## Li2ThSnSe4 (P2/m)
MGGAC results
theoretical band gap: 1.15 eV

## Nb<sub>2</sub>O<sub>5</sub> (C2/m), -0.8% [100] uniaxial strain
r2SCAN results
longest distance from O to its first shell of neighbours: 1.907 Å
mean transverse strain: 0.038 %

## In3B2AsSb4 (R3m)
PBEsol results
formation energy: 0.31 eV/atom

## Hf4N2AsTe (P-6m2)
HSEsol results
density of states within about 0.2 eV of the Fermi level: 0.323 states/eV per atom

## Mo<sub>2</sub>WSTe<sub>4</sub>Se (Cm)
r2SCAN+rVV10 results
mean distance from Se to its 3 nearest neighbours: 2.539 Å
mean distance from Te to its 3 nearest neighbours: 2.716 Å

## ordered ZrTe<sub>0.75</sub>S<sub>0.25</sub> (Pm)
HSE06 results
volume: 22.8 Å³/atom

## Cs5AuSOSe (P4mm, tetragonal)
HSE06 results
remark: doubtful: it includes the strain energy of another functional's geometry
energy of mixing from Cs5AuO2Se and Cs5AuS2Se in the P4/mmm structure: -5.029 meV/atom

## VIrGe (F-43m)
LDA results
remark: doubtful: the gap is so narrow that the bands may be inverted
electron effective mass: 0.34 m_e

## GeSi<sub>2</sub> (I4<sub>1</sub>/amd), 0.5 GPa
PET-MAD-S 1.6 (machine-learned potential) results
mean lattice thermal conductivity at 300 K: 66.74 W/(m K)
lattice thermal conductivity across the c axis at 300 K: 77.47 W/(m K)
lattice thermal conductivity along the c axis at 300 K: 45.28 W/(m K)
mean lattice thermal conductivity at 300 K with a single isotope of each element: 77.92 W/(m K)

## TiWHf<sub>2</sub>Si<sub>4</sub> (Pmm2)
MACE-MPA-0 (machine-learned potential) results
remark: doubtful: it relaxed to a cell whose proportions differ from the given one's by over 8%
shear modulus (Hill average): 48.20 GPa
Young's modulus (Hill average): 129.0 GPa
Poisson's ratio (Hill average): 0.339
longitudinal speed of sound in a polycrystal: 4.733 km/s
transverse speed of sound in a polycrystal: 2.339 km/s
elastic Debye temperature: 307.0 K

## RhNiAl2 (P4/mmm)
PBEsol results
lowest optical phonon at the zone centre (negative if imaginary): 154.2 cm⁻¹
resistivity from phonons at 300 K (in the basal plane): 9.350 μΩ cm
resistivity from phonons at 300 K (along c): 10.38 μΩ cm
electron-phonon coupling constant λ: 0.253
electrons' mean free path at 300 K: 16.74 nm

## GaIn<sub>2</sub>B<sub>6</sub> (R-3m)
PBEsol results
bulk modulus: 129 GPa

## BaGaBO3F2 (P63/m)
r2SCAN+D4 results
formation energy: -3.09 eV/atom

## α-SnS, (100)-plane biaxial strain: +1%
DD-RSH-CAM results
remark: doubtful: the result may owe much to the strain of another method's geometry
theoretical smallest direct gap: 1.649 eV
experiment: unstrained SnS (alpha-SnS, orthorhombic Pnma): smallest direct gap 1.39 eV (single crystal, 27 K, spectroscopic ellipsometry)

## Ca<sub>2</sub>BaSeO<sub>6</sub> (R-3), (0001)-plane biaxial strain: -2%
PBEsol results
static dielectric constant: 13.2

## SnSi3C2Ge2 (Pmm2)
SOGGA results
formation energy: 0.34 eV/atom